Simulation summary

formula, space group, functional, volume [Å³/atom], experiment
tetragonal MnCrAs, P4/nmm, DFT (r2SCAN), 18, -
cubic SnHfRh2, Fm-3m, DFT (r2SCAN), 17, -
monoclinic BiCmBr6, P21/m, r2SCAN+rVV10, 29, -
orthorhombic CuBiSCl2, Cmcm, HSE06+D3, 21, volume = 21.81 Å³/atom (diffraction)